DFT results

Task: estimate the DFT (r2SCAN) result for Sr substituting for La in LaCuOSe in #129 (with 12.5% strontium).
Answer: calculated largest eigenvalue gap in the neighborhood of the Fermi level 2.075 eV and calculated gap between the highest occupied and lowest unoccupied levels 0.000 eV
In the lab, undoped LaCuOSe (P4/nmm) shows a band gap of 2.8 eV (powder, diffuse reflectance absorption edge).

Task: estimate the PW91 result for a neutral Mg vacancy in magnesite (MgCO3) in R-3c (40-atom cell).
Answer: calculated largest eigenvalue gap in the neighborhood of the Fermi level 4.885 eV and calculated gap between the highest occupied and lowest unoccupied levels 0.000 eV

Q: What does DFT (r2SCAN) give for neutral Si on the Ge site (site 3 of 4) in GeSi2 in #8 (36-atom supercell)?
A: The calculated largest eigenvalue gap in the neighborhood of the Fermi level is 0.638 eV and the calculated gap between the highest occupied and lowest unoccupied levels is 0.638 eV.

Q: What does DFT (r2SCAN) give for In2Ga3AlN6 in #156?
A: The calculated largest eigenvalue gap in the neighborhood of the Fermi level is 0.815 eV and the calculated gap between the highest occupied and lowest unoccupied levels is 0.815 eV.

Q: What does hybrid DFT (HSE06) give for Al substituting for Sn (site 2 of 3) in MgSnO2 in #6 (on 1 of 6 sublattice sites) (remark: doubtful: the run may have ended in a false, metastable or unconverged electronic or spin state)?
A: The calculated largest eigenvalue gap in the neighborhood of the Fermi level is 1.810 eV, the calculated gap between the highest occupied and lowest unoccupied levels is 0.000 eV, the net μ_spin per cell is 0.255 μB and the maximum atom-resolved spin moment is 0.054 μB.

Task: estimate the r2SCAN+D3(BJ) result for MgSn3O4 in #25.
Answer: calculated largest eigenvalue gap in the neighborhood of the Fermi level 0.574 eV and calculated gap between the highest occupied and lowest unoccupied levels 0.574 eV

Task: estimate the PBEsol+D3(BJ) result for Cd3Zn3S5Se in #156.
Answer: calculated largest eigenvalue gap in the neighborhood of the Fermi level 1.115 eV and calculated gap between the highest occupied and lowest unoccupied levels 1.115 eV

Q: What does DFT (PBEsol) give for La substituting for Ba (site 1 of 2) in Ba3ZrSn2O9 in P4/mmm (1 in 6)?
A: The calculated largest eigenvalue gap in the neighborhood of the Fermi level is 1.509 eV and the calculated gap between the highest occupied and lowest unoccupied levels is 0.000 eV.

Task: estimate the r2SCAN+D3(BJ) result for Nb substituting for Ti in HfTiS4 in #164 (on 1 of 4 sublattice sites) (remark: doubtful: the moment doesn't fit the electron count, so bands are partly filled on this k-mesh).
Answer: calculated largest eigenvalue gap in the neighborhood of the Fermi level 0.366 eV and calculated gap between the highest occupied and lowest unoccupied levels 0.000 eV

Q: What does hybrid DFT (HSE06) give for ScAl5N6 in R3?
A: The calculated largest eigenvalue gap in the neighborhood of the Fermi level is 5.268 eV and the calculated gap between the highest occupied and lowest unoccupied levels is 5.268 eV.

Q: What does DFT (PBE) give for Al substituting for Sn in SnGeSiN4 in #24 (on 1 of 4 sublattice sites)?
A: The calculated largest eigenvalue gap in the neighborhood of the Fermi level is 1.897 eV and the calculated gap between the highest occupied and lowest unoccupied levels is 0.000 eV.

Task: estimate the hybrid DFT (HSE06) result for Mg7Ge7C2N12 in P-1 (close pair) (remark: doubtful).
Answer: calculated largest eigenvalue gap in the neighborhood of the Fermi level 1.828 eV

Q: What does MS2 give for SnSiC2 in #156?
A: The calculated largest eigenvalue gap in the neighborhood of the Fermi level is 0.865 eV and the calculated gap between the highest occupied and lowest unoccupied levels is 0.865 eV.

Task: estimate the r2SCAN0 result for Mg4Zn2O5Cl in #8 (near configuration) (remark: doubtful: the cells may differ in a second way, such as a distortion that only some of them made, so their differences needn't come from the stated change).
Answer: calculated largest eigenvalue gap in the neighborhood of the Fermi level 4.128 eV and calculated gap between the highest occupied and lowest unoccupied levels 4.128 eV

Task: estimate the HSE06@PBE result for Ga2PAs in #160.
Answer: calculated largest eigenvalue gap in the neighborhood of the Fermi level 1.847 eV and calculated gap between the highest occupied and lowest unoccupied levels 1.847 eV
Experimentally, Ga2PAs (alloy, F-43m) has a band gap of 2.0 eV (300 K).

Q: What does DFT (PBEsol) give for neutral S on the Li site in LiPS3 in #12 (30-atom supercell)?
A: The calculated largest eigenvalue gap in the neighborhood of the Fermi level is 1.567 eV and the calculated gap between the highest occupied and lowest unoccupied levels is 0.000 eV.